Computed values

When Sc-site vanadium in orthorhombic Sc2Mo3O12 (space group #60) is calculated with DD-RSH-CAM (remark: further charges may be stable), the charge-state transition level (2+/+) referenced to the VBM is 0.90 eV, the charge-state transition level (2+/+) under the CBM is 6.49 eV, the charge-state transition level (+/0) referenced to the VBM is 3.07 eV, the charge-state transition level (+/0) under the CBM is 4.32 eV, the charge-state transition level (0/−) referenced to the VBM is 6.56 eV and the charge-state transition level (0/−) under the CBM is 0.83 eV.
When the (0 1 0) facet of triclinic NaAu(CN3S2)2·3H2O (space group #2) (N-terminated, with N and NH beneath, from the bulk band edges) is calculated with r2SCAN+rVV10, the ionization potential is 6.19 eV.
When Li-site Ni (Ni_Li) in monoclinic RbLiMoO4 (space group #9) is calculated with r2SCAN with HSE06 band edges, the charge-state transition level (2+/+) referenced to the VBM is 0.92 eV, the charge-state transition level (2+/+) under the CBM is 5.22 eV, the charge-state transition level (+/0) referenced to the VBM is 3.70 eV, the charge-state transition level (+/0) under the CBM is 2.44 eV, the charge-state transition level (0/−) referenced to the VBM is 5.27 eV and the charge-state transition level (0/−) under the CBM is 0.87 eV.
We ran HSE06 hybrid DFT on the (0 0 1) facet of orthorhombic BaAg2SnSe4 (space group #23) (AgSe2-terminated, with BaSn beneath, from the bulk band edges) and found that its electron affinity is 3.99 eV.
When the dilute limit of S doping in hexagonal Ti2AlO (space group #194) is calculated with r2SCAN meta-GGA (remark: it replaces O; with a chemical potential of -5.28 eV for the replaced atom), the enthalpy of dissolution of the solute from its elemental form is -1.27 eV.
We ran HSE06 hybrid DFT on the In-Ga pair (In_Ga–Ga_i) in hexagonal GaN and found that its charge-state transition level (3+/+) referenced to the VBM is 2.01 eV and its charge-state transition level (3+/+) under the CBM is 1.19 eV.
We ran r2SCAN meta-GGA on tetragonal spinel CuMn2O4 and found that its volume per atom is 10.2 Å^3/atom. In the lab, CuMn2O4 (Fd-3m) shows a volume of 10.25 Å³/atom (diffraction).
We ran r2SCAN meta-GGA on the (101) surface of Pt5AgSi (space group P4/mmm) (ending in half a plane of Pt over Pt and Pt) and found that its Δz of surface Pt (positive away from the slab center) is -0.24 Å.
We ran PBE0 on Al on Si's site next to N on O's site in ZrSiO4 (space group I41/amd) (remark: Al_Si–N_O(+6) has rearranged away from the named sites; Al_Si–N_O(+6) may not be converged; N_O(+5) can rearrange into a lower defect; N_O(+5) may not be converged; the host may rearrange around N_O(+5)) and found that its E_bind (isolated defects minus complex) for Al_Si• + N_O••••• -> (Al_Si–N_O)•••••• is 5.52 eV.
When the (10-11) facet of trigonal LaAlSi2 (space group #164) (Si-terminated, with Al beneath) is calculated with r2SCAN meta-GGA, the surface energy σ is 0.86 J/m².
When Y-site Zr (Zr_Y) in orthorhombic CaY2S4 (space group #62) (4c site at fractional coordinates (0.35, 0.25, 0.3), growth optimized for forming this defect) is calculated with r2SCAN with HSE06 band edges (remark: further charges may be stable), the defect formation enthalpy with the Fermi energy at midgap is -0.46 eV.
We ran r2SCAN meta-GGA on the (0 0 1) facet of orthorhombic ErPtZn (space group #62) (Er-terminated, with Pt beneath) and found that its work function is 3.11 eV.
When Na-site Mg (Mg_Na) in monoclinic NaY(PO4)F (space group #12) (in the growth environment that most promotes this defect) is calculated with r2SCAN with HSE06 band edges, the ΔE_f(q = +1) with the Fermi energy at the VBM is -2.56 eV, the ΔE_f(q = 0) with the Fermi energy at the VBM is 3.87 eV and the ΔE_f(q = -1) with the Fermi energy at the VBM is 10.74 eV.
We ran r2SCAN+rVV10 on the (1 1 0) facet of monoclinic CuSe2O5 (space group #15) (O-terminated, with Se and 2 O beneath) and found that its Δz of surface O (positive away from the slab center) is 0.02 Å.
When a neutral Ba vacancy in BaIn(BO3)F2 (space group P63/m) (Ba-rich) is calculated with r2SCAN meta-GGA, the formation energy without structural relaxation is 13.24 eV and the change in total magnetization is 2 Bohr magnetons.
When the (0 1 1) facet of triclinic CsBi2Br7 (space group #2) (terminated by 2 Br, with CsBr beneath, from the bulk band edges) is calculated with HSE06 hybrid DFT, the electron affinity is 3.53 eV.
We ran r2SCAN meta-GGA on the (1 1 1) facet of cubic Ba2Ir3O9 (space group #197) (terminated by 3 O, with Ir3O6 beneath) and found that its work function is 4.85 eV.
We ran r2SCAN meta-GGA on the (0 0 1) facet of orthorhombic PrSn2 (space group #65) (terminated by half a plane of Sn, with Pr2Sn beneath) and found that its work function is 3.97 eV.
When the (0 0 1) facet of monoclinic RuPS (space group #14) (P-terminated, with S beneath) is calculated with r2SCAN meta-GGA, the mean in-plane tensile surface stress is -1.6 N/m.
We ran r2SCAN+rVV10 on the (0 1 0) facet of monoclinic C2H5AgN2O5 (space group #14) (Ag-terminated, with O beneath) and found that its Δz of surface Ag (positive away from the slab center) is -0.45 Å.
When the (1 0 2) facet of orthorhombic BaLa2S4 (space group #62) (BaS-terminated, with Ba beneath) is calculated with r2SCAN+rVV10, the Δz of surface S (positive away from the slab center) is 0.08 Å and the Δz of surface Ba (positive away from the slab center) is -0.24 Å.
We ran r2SCAN with HSE06 band edges on Zn on the Sb site (Zn_Sb) in schafarzikite-type ZnSb2O4 and found that its charge-state transition level (0/−) referenced to the VBM is 1.05 eV and its charge-state transition level (0/−) under the CBM is 2.57 eV.
We ran r2SCAN meta-GGA on the (100) surface of Au2PdIn (space group P4/mmm) (ending in half a plane of AuIn over AuPd) and found that its mean in-plane tensile surface stress is 1.7 N/m.
When F on the O site (F_O) in trigonal BiB2O4F (space group #145) (lattice site 3a (0.15 0.59 0.31), growth environment most favourable for its incorporation) is calculated with r2SCAN with HSE06 band edges (remark: further charges may be stable), the defect formation enthalpy with the Fermi energy at midgap is 0.16 eV.
When the (0 0 1) facet of orthorhombic Nb2Pt3 (space group #71) (Pt-terminated, with Nb beneath) is calculated with r2SCAN meta-GGA, the work function is 5.22 eV.
When an O self-interstitial (O_i) in T-YTaO4 is calculated with HSE06 hybrid DFT, the charge-state transition level (2+/0) referenced to the VBM is 0.93 eV, the charge-state transition level (2+/0) under the CBM is 5.12 eV, the charge-state transition level (0/2−) referenced to the VBM is 2.49 eV and the charge-state transition level (0/2−) under the CBM is 3.56 eV.
When the (1 0 3) facet of tetragonal GdRu2Ge2 (space group #139) (Ru-terminated, with Ge beneath) is calculated with r2SCAN meta-GGA, the work function is 4.20 eV.
When Se-site S (S_Se) in orthorhombic PtSnSe (space group #29) (in the growth environment that most promotes this defect) is calculated with r2SCAN with HSE06 band edges, the ΔE_f(q = 0) with the Fermi energy at the VBM is 0.14 eV.
We ran HSE06 hybrid DFT on a N self-interstitial (N_i) in 4H-AlN and found that its charge-state transition level (2+/+) referenced to the VBM is 0.48 eV, its charge-state transition level (2+/+) under the CBM is 4.82 eV, its charge-state transition level (+/0) referenced to the VBM is 2.17 eV, its charge-state transition level (+/0) under the CBM is 3.13 eV, its charge-state transition level (0/−) referenced to the VBM is 2.68 eV and its charge-state transition level (0/−) under the CBM is 2.63 eV.
When tetragonal Mg2CdZn2Te5 (space group #119) is calculated with r2SCAN+rVV10, the computed VBM–CBM gap is 1.91 eV.
When a randomly mixed alloy of MnGa0.75Ir0.25 (space group #123) is calculated with r2SCAN meta-GGA, the volume per atom is 14.3 Å^3/atom.
When the (1 0 -1) facet of monoclinic GeAsTe3 (space group #11) (Te-terminated, with Te and Ge beneath) is calculated with r2SCAN+rVV10, the work function is 4.92 eV.